At the DFT (PBEsol) level, zincblende GaN with 16.7% Y cation substitution (zero stress, one Ga40Y8N48 special quasirandom structure (SQS)) (remark: not checked against measurements) shows an a of 4.617 Å. According to DFT (LDA), wurtzite-structure AlN with 8.33% of its cation sites occupied by Lu ((0001) film, εxx = εyy = -1%, single SQS cell (Al44Lu4N48)) (remark: not checked against measurements) has an a of 3.108 Å and a cell length c of 5.012 Å. At the DFT (r2SCAN) level, platinum digermanide (Pnnm) (unit cell chosen so that c < a < b) shows a lattice constant a of 5.761 Å, a unit-cell edge length b of 6.227 Å and a cell length c of 2.964 Å. When it is measured, a = 5.779, b = 6.197, c = 2.914 Å (diffraction, on the paper's own axes). At the DFT (r2SCAN) level, rock-salt Al0.83Sc0.17N doped with 8.33 at.% Gd (cation basis) (zero stress, one Al36Sc8Gd4N48 special quasirandom structure (SQS)) (remark: not checked against measurements) shows an a of 4.240 Å.